DFT results

AgK3Rb2O2Te (Pmm2), (100) plane strained biaxially by +1% by DFT (PBEsol) → mean atomic volume 31.3 A^3/atom
TiAg3F7 (R3m), +1% axial strain in the [11-20] direction by PET-MAD-S 1.6 (machine-learned potential) → mean atomic volume 13.2 A^3/atom
γ-TeO2, -3.6% axial strain in the [100] direction by r2SCAN+rVV10 → mean atomic volume 14.7 A^3/atom [measured: unstrained TeO2 (P212121): volume = 15.23 Å³/atom (diffraction)]
SnGe2SiO8 (P-4) by r2SCAN+D3(BJ)-ATM → mean atomic volume 16.4 A^3/atom
GeSi2 (Imma), +1% axial strain in the [010] direction by Tersoff (force field) → mean atomic volume 21.0 A^3/atom
IrBaAgH6 (F-43m) by r2SCAN meta-GGA → mean atomic volume 12.3 A^3/atom
CsPS2 (R-3m) by HSE06 hybrid DFT → mean atomic volume 23.6 A^3/atom
Al3ScN4 (Amm2), -2.4% axial strain in the [010] direction by r2SCAN meta-GGA → mean atomic volume 11.3 A^3/atom